Calculated properties

PET-OMAD-S (machine-learned potential) gives Cs2AgInCl6 double perovskite (Fm-3m) (remark: without LO-TO splitting) an ω_max(Γ) of 272 cm⁻¹. In the lab, Cs2AgInCl6 (Fm-3m) shows a highest zone-centre phonon of 298 cm⁻¹ (powder, Raman spectroscopy).
DFT-PBEsol predicts that TiPt2Al (P4mm) (remark: without LO-TO splitting) has an ω_max(Γ) of 313 cm⁻¹.
DFT-PBEsol gives ZnTe (zinc telluride) (at 1 GPa) (remark: without LO-TO splitting) an ω_max(Γ) of 189 cm⁻¹. When ZnTe (zinc blende, F-43m) at ambient pressure is measured, the highest zone-centre phonon is 177 cm⁻¹ (single crystal, 300 K, off-resonance Raman).
DFT (LDA) gives Mg3Sb2 (magnesium antimonide) (No. 164) (at 1 GPa) (remark: without LO-TO splitting) an ω_max(Γ) of 256 cm⁻¹.
PET-OMAD-S+D3(BJ) (machine-learned potential) gives Al1 Ga1 Sb2 (No. 115) (remark: without LO-TO splitting) an ω_max(Γ) of 335 cm⁻¹.
DFT-r2SCAN predicts that rock-salt NbC (Fm-3m) (remark: without LO-TO splitting) has an ω_max(Γ) of 514 cm⁻¹. When NbC (Fm-3m) is measured, the zone-centre TO phonon is 17 THz (zone-centre optical mode, TO and LO not distinguished).
PET-MAD-S 1.6 (machine-learned potential) gives C1 Nb1 W1 (No. 129) (remark: without LO-TO splitting) an ω_max(Γ) of 694 cm⁻¹.
DFT-PBEsol gives wurtzite silicon carbide (at 3 GPa) (remark: without LO-TO splitting) an ω_max(Γ) of 839 cm⁻¹. Experimentally, SiC (3C (zinc blende), F-43m) at ambient pressure has a highest zone-centre phonon of 797.5 cm⁻¹ (292 K, FTIR reflectance).
PET-OMAD-S (machine-learned potential) predicts that Al1 In1 N1 Sb1 (No. 156) (remark: without LO-TO splitting) has an ω_max(Γ) of 656 cm⁻¹.
DFT-PBEsol predicts that cristobalite-type boron phosphate (remark: without LO-TO splitting) has an ω_max(Γ) of 1093 cm⁻¹.
Vashishta (force field) predicts that InP (indium(III) phosphide) (+1% uniaxial strain along [111]) (remark: without LO-TO splitting) has an ω_max(Γ) of 318 cm⁻¹. Experimentally, unstrained InP (zinc blende, F-43m) has a highest zone-centre phonon of 302 cm⁻¹ (confocal micro-Raman).
DFT (LDA) gives Ru (ruthenium metal) (remark: without LO-TO splitting) an ω_max(Γ) of 273 cm⁻¹.
DFT-PBEsol predicts that Ru2 Ta1 Ti1 (No. 123) (remark: without LO-TO splitting) has an ω_max(Γ) of 275 cm⁻¹.
DFT-r2SCAN predicts that TaWAl4 (P4/mmm) (remark: without LO-TO splitting) has an ω_max(Γ) of 357 cm⁻¹.
DFT-PBEsol predicts that Mo2 Ti1 (No. 164) (remark: without LO-TO splitting) has an ω_max(Γ) of 255 cm⁻¹.
DFT-PBEsol predicts that Ba2 Br1 N1 (No. 166) (remark: without LO-TO splitting) has an ω_max(Γ) of 349 cm⁻¹.
DFT-PBEsol predicts that PtS (P42/mmc) (-3% biaxial strain in the (001) plane) (remark: without LO-TO splitting) has an ω_max(Γ) of 480 cm⁻¹.
DFT-PBEsol gives delafossite copper indium oxide (No. 166) (remark: without LO-TO splitting) an ω_max(Γ) of 660 cm⁻¹. When CuInO2 (R-3m) is measured, the highest zone-centre phonon is 678 cm⁻¹ (3-layer polytype, powder, Raman).
DFT-PBEsol gives Cd1 Cu1 (No. 123) (remark: without LO-TO splitting) an ω_max(Γ) of 175 cm⁻¹.
PET-OMAD-S (machine-learned potential) gives α-MoB2 (P6/mmm) (at 20 GPa) (remark: without LO-TO splitting) an ω_max(Γ) of 930 cm⁻¹.
PET-OMAD-S (machine-learned potential) gives hcp magnesium metal (at 0.5 GPa) (remark: without LO-TO splitting) an ω_max(Γ) of 257 cm⁻¹. As measured, Mg (hcp, P63/mmc) at ambient pressure has a highest zone-centre phonon of 7.23 THz (290 K, Γ3+ mode, from force-constant fit to measured phonon data).
DFT-PBEsol gives CdZnS2 (P3m1) (remark: without LO-TO splitting) an ω_max(Γ) of 325 cm⁻¹.
SevenNet-0 (machine-learned potential) predicts that B2 PdCu (No. 221) (remark: without LO-TO splitting) has an ω_max(Γ) of 195 cm⁻¹.
DFT-PBEsol gives zinc-blende aluminum nitride (remark: without LO-TO splitting) an ω_max(Γ) of 652 cm⁻¹. Experimentally, AlN (F-43m) has a highest zone-centre phonon of 646 cm⁻¹ (film, infrared spectroscopic ellipsometry).